Calculated properties

DFT (PBEsol) predicts that FeCo2 (R3m, no. 160) ((10-10) biaxial strain, ε = +1.5%) has a lattice constant c of 11.19 Å, a density of 8.560 g/cm³, a mean distance to the nearest neighbour of 2.394 Å, a shortest distance from Fe to its first shell of neighbours of 2.277 Å, a longest distance from Fe to its first shell of neighbours of 2.813 Å and a strain normal to the (10-10) plane of -1.106 %.
DFT (PBE) gives ScInGa2O6 (R3) (-3.6% uniaxial strain along [1-100]) a mean electron effective mass of 0.31 m_e.
PET-MAD-S 1.6 (machine-learned potential) gives Y6InBN8 (C2/m) a lowest optical phonon at the zone centre (negative if imaginary) of 36.66 cm⁻¹.
DFT (PBE) predicts that GeTaCSn (Pmm2, no. 25) has a density of 7.992 g/cm³, a mean distance to the nearest neighbour of 2.255 Å, a lattice constant a of 3.313 Å, a lattice constant b of 3.744 Å, a lattice constant c of 6.436 Å and a mean distance from the Ta site to its 2 nearest neighbours of 2.079 Å.
DFT (PBEsol) predicts that ordered Mg0.4Zn0.6O (R3m, no. 160) ((0001) biaxial strain, ε = +1.6%) has a computed smallest direct gap of 1.179 eV. In the lab, Mg0.4Zn0.6O (alloy, wurtzite, P63mc) shows an optical gap of 4.35 eV (film, 298 K, approximate, excitonic absorption edge, barrier layers, optical transmittance).
PET-OMat-S+D3(BJ) (machine-learned potential) predicts that alpha-Zr2N2S (under biaxial strain of +2.4% in the (11-20) plane, other dimensions fixed) has a lowest optical phonon at the zone centre (negative if imaginary) of 149.5 cm⁻¹.
HSE06@PBE predicts that Ba3B2As4 (P212121, no. 19) ((010) biaxial strain, ε = -1%) has a computed band gap of 1.85 eV.
DFT-LDA gives a 2D form of PbSn3O4 (remark: doubtful) an ionization energy of 4.89 eV.
DFT (PBE) predicts that Bi2MnAlO6 (Amm2) has a computed band gap of 0.00 eV.
optB88-vdW predicts that Mg5ZnO6 (Cmmm) (at 7.5 GPa) has a mean electron effective mass of 0.34 m_e.
DFT (PBEsol) predicts that copper silver sulfide (P4/nmm, no. 129) ((100) biaxial strain, ε = +2.4%) has a volume of 15.5 Å³/atom. Experimentally, unstrained AgCuS (Pmc21) has a volume of 17.58 Å³/atom (13 K, diffraction).
PBE+D3(BJ) predicts that Si2GeO6 (C222) (-1% biaxial strain in the (001) plane) has a computed smallest direct gap of 4.830 eV.
DFT (PBE) predicts that ordered Ga0.5Al0.5N (P3m1, no. 156) has a lowest optical phonon at the zone centre (negative if imaginary) of 180.0 cm⁻¹.
r2SCAN meta-GGA gives Mg4HfZrO8 (C2/m, no. 12) a computed smallest direct gap of 4.590 eV.
rVV10 predicts that zirconium monosilicide (Fm-3m, no. 225) (keeping the ZrAs lattice) has a bulk modulus of 91 GPa.
DFT (PBE) gives half-Heusler ZrPtSn a density of 10.21 g/cm³, a mean distance to the nearest neighbour of 2.776 Å, a lattice constant a of 6.411 Å and a mean distance from the Zr site to its 4 nearest neighbours of 2.776 Å.
DFT (PBE) gives Cu3CoN (R3m, no. 160) (keeping the Ni3CoN lattice) a density of states within about 0.2 eV of the Fermi level of 0.710 states/eV per atom, a spin polarisation near the Fermi level of -8.92 % and a largest spin moment on one atom of 0.333 μB.
DFT (PBEsol) predicts that rutile GeO2 (P42/mnm) (-1% uniaxial strain along [001]) has a volume of 9.4 Å³/atom. Experiment gives unstrained GeO2 (P42/mnm) a volume of 9.26 Å³/atom (diffraction).
DFT (PBEsol) gives AgBiO2 (C2/m, no. 12) (uniaxially strained by -1.2% along [001]) an energy relative to the unstrained cell of 0.586 meV/atom and a uniaxial stress, positive in tension of -0.755 GPa.
PET-MAD-S 1.6+D3(BJ) (machine-learned potential) predicts that cubic double perovskite Sr2GaSbO6 ((110) biaxial strain, ε = +2%) has an energy relative to the unstrained cell of 10.23 meV/atom and a mean in-plane stress, positive in tension of 6.521 GPa.
DFT (PBE) predicts that NiCuAl (Pmmm, no. 47) has a density of states within about 0.2 eV of the Fermi level of 0.648 states/eV per atom.
DFT (PBE) gives Ba2LaSbO6 (R-3, no. 148) (remark: doubtful) a mean electron effective mass of 0.66 m_e.
AM05 gives InAlO3 (Pm-3m) a volume of 10.0 Å³/atom.
EAM (force field) gives CoNi2Cu2 (R-3m, no. 166) a lowest optical phonon at the zone centre (negative if imaginary) of 75.53 cm⁻¹.
PBE+D3(BJ) gives ordered Ge0.5Si0.5Sb (R3m, no. 160) a volume of 31.3 Å³/atom.
rev-vdW-DF2 predicts that Ge3Ga2Te6 (R3m, no. 160) ((0001) biaxial strain, ε = +3%) has a strain normal to the (0001) plane of -3.377 %.
DFT-LDA predicts that IrPtCu9Al (Imm2, no. 44) ((001) biaxial strain, ε = -4.5%) has a volume of 11.5 Å³/atom.
DFT-LDA gives hafnium(IV) selenide (Pa-3, no. 205) a bulk modulus of 106 GPa.
r2SCAN+rVV10 gives NiS (P63/mmc) (on the lattice of NiSe) a density of states within about 0.2 eV of the Fermi level of 0.832 states/eV per atom, a mean Fermi velocity of 2.396 10⁵ m/s, a spin polarisation near the Fermi level of -4.61 % and a largest spin moment on one atom of 1.262 μB. When unstrained NiS (nickel arsenide structure, P63/mmc) is measured, the ordered moment is 1.7 μB (for Ni, low-temperature antiferromagnetic phase).
MACE-MPA-0 (machine-learned potential) predicts that PbSi7 (Pm, no. 6) has a volume of 22.5 Å³/atom.
HSE06@PBE predicts that In2O3 (P-3m1) has a computed smallest direct gap of 1.883 eV. When In2O3 (cubic, Ia-3) is measured, the band gap is 2.8 eV (direct).
DFT (PBEsol) gives a sheet of PtSe2 (+1.2% uniaxial strain in its plane, at right angles to a shortest lattice vector) an energy relative to the unstrained cell of 1.195 meV/atom and a uniaxial stress, positive in tension of 0.828 N/m.